Calculated properties

[PBE] InGaAlSb3 (indium gallium aluminum antimonide) (space group P3m1, No. 156), (11-20) facet, 4.5-Å-thick slab: ionization energy = 4.92 eV
[r2SCAN] Ge3 S1 Se1 Te1 (space group P3m1, No. 156): heat of formation = -0.11 eV per atom
[PBEsol] ZrSnGe2O8 (space group C222): average nearest-neighbor distance around Zr (CN = 6) = 2.062 Å
[optB88-vdW] SnWTe4 (tin tungsten telluride) (space group P-6m2, No. 187), Bi_{Sn} center, sublattice concentration 1/4: DOS within ~0.4 eV of EF = 0.409 states/eV per atom
[PBEsol] NaInS2 (sodium indium sulfide) (space group R-3m, No. 166): heat of formation = -0.91 eV per atom
[r2SCAN] NbTaAl6 (space group Cmmm), Cu substituting for Al (site 2 of 3), 1 in 24: DOS within ~0.4 eV of EF = 0.233 states/eV per atom
[PBE] Mg, (10-11) film, ca. 11 Å thick, outermost magnesium exchanged for cadmium: DOS within ~0.2 eV of EF = 0.437 states/eV per atom
[LDA] S3 Se1 Sn2 (space group P3m1, No. 156), Ga_{Sn} center (next to 6 S), +1% biaxial strain in the (0001) plane, 1/8 doping: substitution energy = 0.42 eV
[PBE] Cd5 Mg1 S3 Te3 (space group Pm, No. 6), neutral V_{S} center (next to 2 Cd and 2 Mg), 24-atom simulation cell: computed maximum bandgap in the neighbourhood of the Fermi energy = 0.973 eV, computed HOMO-LUMO gap = 0.973 eV
[PET-OMat-S (machine-learned potential)] IrPd2Ni3Si3 (iridium palladium nickel silicide) (space group Amm2, No. 38): bulk modulus K = 195 GPa
[PBEsol] TiNbRu2, (110) film, about 9 Å thick (remark: doubtful): DOS within ~0.2 eV of EF = 0.763 states/eV per atom
[PBE] NiAs-type PtBi (11-20) surface, 8.7-Å-thick slab: electron work function = 4.08 eV
[rigid-ion Morse (force field)] α-cristobalite SiO2: volume = 13.3 Å³/atom; vs measured: volume 14.27 Å³/atom (296 K, diffraction)
[HSEsol] rhombohedral Sb2Te3, sheet, 2-layer slab: computed VBM–CBM gap = 0.69 eV; vs measured: bulk Sb2Te3 (R-3m): band gap 0.3 eV (300 K)
[PBEsol] Al2 Ga4 N5 P1 (space group P1, No. 1): density = 4.856 g/cm³, mean NN distance = 1.948 Å, a = 5.642 Å, lattice parameter b = 5.658 Å, unit-cell parameter c = 5.659 Å, average nearest-neighbor distance around Ga (CN = 3) = 1.976 Å
[rSCAN] NaLiNb2O6 (sodium lithium niobium oxide) (space group R3, No. 146): computed VBM–CBM gap = 3.62 eV